First-principles data

ScAlP2 (#156) (pressure: 4 GPa) was studied in DFT (r2SCAN), where its V/N equals 22.2 Å3/atom. Within PW91, Pb2CuWO6 (#87) (remark: doubtful: the run may have ended in a false, metastable or unconverged electronic or spin state) is found to have an electronic DOS in a window of about ±0.2 eV centered on the Fermi energy of 0.294 states/eV per atom and a largest atomic spin magnetic moment of 0.000 μB. TlInV4O9 (#12) was studied in PBE+U, where its V/N equals 14.2 Å3/atom. Within DFT (PBE), InGaAlP3 (#44) (-2% (001) biaxial strain) is found to have a V/N of 22.1 Å3/atom. Within DFT (r2SCAN), HfMnB (#189) is found to have an electronic DOS in a window of about ±0.2 eV centered on the Fermi energy of 0.312 states/eV per atom, a spin polarization ratio near the Fermi energy of 8.60 % and a largest atomic spin magnetic moment of 2.148 μB. Ca2In2O5 (#46) (biaxially strained by +1% in the (001) plane, cell otherwise fixed) was studied in MACE-MPA-0 (machine-learned potential), where its E_strained − E_unstrained equals 2.155 meV atom⁻¹ and its average in-plane normal stress (+ tensile, − compressive) equals 2.283 GPa. Within PET-MAD-S 1.6 (machine-learned potential), Cs2CdSnBr2Cl4 (#139) is found to have an E_form of -1.66 eV/atom. Within DFT (LDA), Sr2MgWO6 (#87) (under uniaxial strain of -0.5% in the [001] direction) (remark: doubtful) is found to have a hole effective mass mh* harmonically averaged over directions of 1.877 m_0. Within DFT (r2SCAN), Cu2AlGaO4 (Imm2) (+1% biaxial strain in the (001) plane) is found to have a calculated lowest direct bandgap of 1.725 eV. Within PET-OMat-S (machine-learned potential), TaNbCN (#160) is found to have an E_form of -0.83 eV/atom. PtSb (Fm-3m) was studied in DFT (PBEsol), where its E_form equals -0.28 eV/atom. Measurements on PtSb (P63/mmc) find a formation enthalpy of -105 kJ/mol (298.15 K, direct synthesis calorimetry). FeNiB (Cm) was studied in DFT (PBEsol), where its electronic DOS in a window of about ±0.4 eV centered on the Fermi energy equals 0.788 states/eV per atom, its spin polarization ratio near the Fermi energy equals -32.19 % and its largest atomic spin magnetic moment equals 2.032 μB. SiSn (Cm) (+0.75% biaxial strain in the (001) plane) was studied in DFT (r2SCAN), where its electronic DOS in a window of about ±0.2 eV centered on the Fermi energy equals 0.030 states/eV per atom, its E_strained − E_unstrained equals 1.169 meV atom⁻¹ and its average in-plane normal stress (+ tensile, − compressive) equals 0.922 GPa. La2TiO5 (Pnma) (-1% uniaxial strain along [100]) was studied in DFT (PBE), where its V/N equals 15.6 Å3/atom. As measured, unstrained La2TiO5 (Pnma) has a volume of 15.47 Å³/atom (diffraction). Within PBEsol0, w-BN is found to have a calculated band gap of 7.18 eV. As measured, BN (hexagonal, P63/mmc) has a band gap of 6.4 eV (approximate). PSeS (#12) was studied in PET-OMat-S+D3(BJ) (machine-learned potential), where its E_form equals -0.02 eV/atom. Within DFT (PBEsol), SrZn2 (Cmmm) is found to have a calculated band gap of 0.00 eV. Ca2Pb3Ga3 (#115) was studied in DFT (PBEsol), where its E_form equals -0.31 eV/atom. Within PET-MAD-S 1.6 (machine-learned potential), Na2MgZnAs2 (#115) is found to have a V/N of 21.2 Å3/atom. VSi (#38) (under uniaxial strain of -0.5% in the [001] direction) was studied in DFT (PBE), where its largest Si–ligand distance in the first coordination shell equals 2.999 Å. Zn4HfSiO8 (#82) was studied in DFT (r2SCAN), where its V/N equals 12.4 Å3/atom. Within AM05, hexagonal-diamond Ge (P63/mmc) (at 4.5 GPa) is found to have a lowest Γ-point phonon frequency excluding acoustic modes (imaginary reported as negative) of 43.70 cm^-1. Within DFT (PBE), TiMo (#65) is found to have an electronic DOS in a window of about ±0.2 eV centered on the Fermi energy of 1.197 states/eV per atom and a mean carrier speed at the Fermi energy of 4.425 10⁵ m/s. Within RPBE, InGa3Sb4 (#215) is found to have a V/N of 33.2 Å3/atom.